Simulation summary

BiGaO3 [R3c, no. 161], V_O⁰, 30-atom supercell | PBE | computed widest band gap in the vicinity of the Fermi level 1.773 eV | computed gap between the highest occupied and lowest unoccupied levels 1.773 eV
BPS4 [I222], neutral P vacancy, under +2.4% of biaxial strain in the (001) plane, 36-atom cell | r2SCAN0 (remark: doubtful) | computed widest band gap in the vicinity of the Fermi level 1.626 eV [expt.: undoped BPS4 (alloy, Ibam): band gap = 3.3 eV (UV-vis-NIR spectroscopy)]
vacancy-ordered double perovskite Cl6Cs2Ge [Fm-3m, no. 225] | PBEsol0 (remark: doubtful) | computed widest band gap in the vicinity of the Fermi level 4.263 eV
Al2O3 [R-3, no. 148], Ge_Al (site 2 of 3), Ge doping level: 6.25% | PBEsol | computed widest band gap in the vicinity of the Fermi level 3.143 eV | computed gap between the highest occupied and lowest unoccupied levels 0.175 eV [expt.: undoped Al2O3 (R-3c): band gap = 8.8 eV]
BaN8Si6 [Imm2, no. 44] | PBEsol | computed widest band gap in the vicinity of the Fermi level 3.180 eV | computed gap between the highest occupied and lowest unoccupied levels 3.180 eV
Al3PAs2 [P3m1] | LDA | computed widest band gap in the vicinity of the Fermi level 1.297 eV | computed gap between the highest occupied and lowest unoccupied levels 1.297 eV
rhombohedral CrCl3 [R-3] | r2SCAN+rVV10 | computed widest band gap in the vicinity of the Fermi level 2.640 eV | computed gap between the highest occupied and lowest unoccupied levels 2.640 eV [expt.: optical gap = 1.76 eV (single crystal, low-temperature absorbance)]
thorite (O4SiTh), O_i⁰, 36-atom supercell | PBEsol | computed widest band gap in the vicinity of the Fermi level 4.323 eV | computed gap between the highest occupied and lowest unoccupied levels 4.323 eV
Al5As3GaP3 [P3m1, no. 156] | HSE06+D3(BJ) | computed widest band gap in the vicinity of the Fermi level 2.044 eV | computed gap between the highest occupied and lowest unoccupied levels 2.044 eV
CdMgS2 [P3m1, no. 156] | PBE | computed widest band gap in the vicinity of the Fermi level 2.168 eV | computed gap between the highest occupied and lowest unoccupied levels 2.168 eV
Ge5N8Si [Pm, no. 6], V_Ge⁰ (site 1 of 5), 28-atom supercell | PBEsol (remark: doubtful: the moment doesn't fit the electron count, so bands are partly filled on this k-mesh) | computed widest band gap in the vicinity of the Fermi level 1.737 eV | computed gap between the highest occupied and lowest unoccupied levels 0.000 eV
CuLi2O2 [Immm, no. 71] | WC | computed widest band gap in the vicinity of the Fermi level 1.321 eV | computed gap between the highest occupied and lowest unoccupied levels 0.000 eV
As2Ga3In3P4 [P3m1, no. 156], Se_As (next to 4 In), substitution level 1/6 | PBE | computed widest band gap in the vicinity of the Fermi level 0.219 eV | computed gap between the highest occupied and lowest unoccupied levels 0.000 eV
MgO3Zn2 [P3m1, no. 156], V_Mg⁰ (site 1 of 2), 36-atom supercell | PBEsol (remark: doubtful: the moment doesn't fit the electron count, so bands are partly filled on this k-mesh) | computed widest band gap in the vicinity of the Fermi level 1.375 eV | computed gap between the highest occupied and lowest unoccupied levels 0.000 eV [expt.: MgO3Zn2 (alloy, P63mc): band gap = 3.99 eV (film, optical transmission)]
GeN8Si5 [Pm, no. 6], C_N (site 7 of 8), substitution level 1/16 | PBE0@PBE | computed widest band gap in the vicinity of the Fermi level 3.076 eV | computed gap between the highest occupied and lowest unoccupied levels 2.724 eV | net spin magnetisation per cell 1 μB | max. atomic spin moment ms 0.225 μB
LuScSi2O7 [C2], neutral O interstitial, 33-atom cell | vdW-DF-cx | computed widest band gap in the vicinity of the Fermi level 4.360 eV | computed gap between the highest occupied and lowest unoccupied levels 4.360 eV
beta-N4Si3 [P63/m, no. 176], Al_Si, substitution level 1/12 | PBE (remark: doubtful: the moment doesn't fit the electron count, so bands are partly filled on this k-mesh) | computed widest band gap in the vicinity of the Fermi level 4.133 eV | computed gap between the highest occupied and lowest unoccupied levels 0.000 eV [expt.: undoped N4Si3 (amorphous): band gap = 5.0 eV (298 K)]
GaInN4Sc2 [R-3m, no. 166] | HSEsol | computed widest band gap in the vicinity of the Fermi level 2.880 eV | computed gap between the highest occupied and lowest unoccupied levels 2.880 eV
GeBiSbTe4 [R3m] | r²SCAN | computed widest band gap in the vicinity of the Fermi level 0.577 eV | computed gap between the highest occupied and lowest unoccupied levels 0.577 eV [expt.: GeBiSbTe4 (trigonal, R-3m): band gap = 0.2 eV]
HfZrGe2O8 [I-4m2] | LDA | computed widest band gap in the vicinity of the Fermi level 4.026 eV | computed gap between the highest occupied and lowest unoccupied levels 4.026 eV
Ga2PSb [P-4m2, no. 115], P_Sb⁰, 32-atom supercell at +1% (001) epitaxial strain | HSE06@PBE | computed widest band gap in the vicinity of the Fermi level 0.774 eV | computed gap between the highest occupied and lowest unoccupied levels 0.774 eV
GeSi2N4 [P21/m], neutral Si interstitial, 28-atom cell | GFN1-xTB (tight binding) (remark: doubtful) | computed widest band gap in the vicinity of the Fermi level 2.185 eV
Ge3S4Sn [Pm, no. 6], Ge_Sn⁰, 32-atom supercell | HSE06@PBE | computed widest band gap in the vicinity of the Fermi level 1.571 eV | computed gap between the highest occupied and lowest unoccupied levels 1.571 eV [expt.: Ge0.75Sn0.25S (Pnma): band gap = 1.4 eV (nanostructure, diffuse reflectance)]
wurtzite BrLi [P63mc, no. 186], Na_Li, substitution level 1/18 | r²SCAN | computed widest band gap in the vicinity of the Fermi level 5.605 eV | computed gap between the highest occupied and lowest unoccupied levels 5.605 eV [expt.: undoped BrLi (Fm-3m): band gap = 7.6 eV]